{"compound": "mercury(II) orthoborate", "space_group": "R-3c, rhombohedral", "method": "r2SCANh", "theoretical band gap [eV]": 3.91}
{"compound": "thorite (thorium silicate)", "method": "DFT (r2SCAN)", "volume [Å³ per atom]": 13.5, "experiment": "volume 13.45 Å³/atom (diffraction)"}
{"compound": "Li6Fe3Sc5S14", "space_group": "P3m1, trigonal", "method": "DFT (r2SCAN)", "volume [Å³ per atom]": 18.4}
{"compound": "LiBaSb", "space_group": "P63/mmc, hexagonal", "method": "DFT (r2SCAN)", "volume [Å³ per atom]": 32.2, "experiment": "volume 31.22 Å³/atom (293 K, diffraction)"}